r²SCAN run on NaLiTe [F-43m] finished: density = 3.59 g/cm³, energy above competing phases = 118 meV/atom, cohesive energy = 2.70 eV/atom
r²SCAN run on tetragonal BaCu4O3 [I-4, no. 82] finished: formation energy = -1.05 eV per atom
r2SCAN+rVV10 run on BaTe2 [I4/mcm] finished: volume = 38.6 Å³ per atom
r²SCAN run on tetragonal NeVOF2 [P4mm, no. 99], bands: r2scan finished: width W of the frontier d bands = 5.46 eV, strongest hopping in the frontier d bands = 0.551 eV, spread of the frontier d orbitals' levels = 3.12 eV
r2SCAN+U run on hexagonal FeScO3 [P6_3/mmc, no. 194] finished: density = 4.38 g/cm³, energy above competing phases = 33 meV/atom
r²SCAN run on MgNi2Be [P4/mmm] finished: volume = 11.1 Å³ per atom
r²SCAN run on hexagonal TiInB [P6_3/mmc, no. 194] finished: density = 6.60 g/cm³, energy above competing phases = 93 meV/atom, cohesive energy = 5.02 eV/atom, states at Fermi level = 0.52 per eV per atom
r²SCAN run on orthorhombic dicalcium ruthenate [Pbca, no. 61] finished: largest atomic moment = 1.10 μB, magnetisation = 0.00 T, lead of parallel spins over the best other order = -2 meV per magnetic atom; vs experiment: ordered moment 1.3 μB (for Ru, by neutron diffraction, on a powder)